We ran HSE06 hybrid DFT on ZnPt5P [P4/mmm, tetragonal] and found that its lowest ω_opt(Γ) (< 0 if imaginary) is 62.34 cm^-1.
When LaAl2LuO6 [P3m1] is calculated with r2SCAN+D3(BJ), the lowest ω_opt(Γ) (< 0 if imaginary) is 50.36 cm^-1, the orientationally averaged electronic relative permittivity ε_r,∞ is 3.919, the isotropically averaged refractive index n(λ → ∞) is 1.980 and the birefringence Δn (n_e − n_o) is -0.108.
We ran r2SCAN meta-GGA on Y2IrSi2 [P4/mbm, tetragonal] and found that its formation energy is -1.0 eV per atom.
When CsK2Na2H5 [C2/m, monoclinic] is calculated with DFT (PBEsol) (remark: without LO-TO splitting), the maximum zone-center phonon frequency (no LO-TO splitting) is 777 cm^-1.
We ran r2SCAN meta-GGA on MgCdSTe [P3m1, trigonal] and found that its unit-cell edge length a is 4.359 Å, its unit cell dimension c is 7.075 Å, its theoretical density is 4.228 g/cm3, its average nearest-neighbor distance is 2.558 Å and its average distance between Mg and its 4 nearest neighbours is 2.663 Å.
When In6Al2N5As3 [Cm] is calculated with PET-OMat-S (machine-learned potential), the bulk modulus K is 89 GPa.
Experiment gives ZnPbF6 (R-3) a = 5.21, c = 14.15 Å. When ZnPbF6 [R-3, rhombohedral] is calculated with HSE06 hybrid DFT (remark: doubtful: two programs disagree under PBEsol), the unit-cell edge length a is 5.433 Å.
When Nb3MoS8 [R3m] (-3% biaxial strain in the (0001) plane) is calculated with rVV10, the lowest ω_opt(Γ) (< 0 if imaginary) is 78.80 cm^-1.
When Ag2Zn [I4/mmm, tetragonal] is calculated with HSE06 hybrid DFT, the mean atomic volume is 17 A^3/atom.
We ran PET-OMat-S (machine-learned potential) on MoNi [P4/mmm, tetragonal] (remark: without LO-TO splitting) and found that its maximum zone-center phonon frequency (no LO-TO splitting) is 232 cm^-1.
When NaLiMgCl4 [P2/m] is calculated with DFT (PBEsol), the transverse sound velocity v_t of the polycrystalline aggregate is 2.538 km s⁻¹ and the θ_D from the mean sound velocity is 301.6 K.
When Zr2SSe2Te [P3m1, trigonal] is calculated with rVV10, the lowest ω_opt(Γ) (< 0 if imaginary) is 20.11 cm^-1.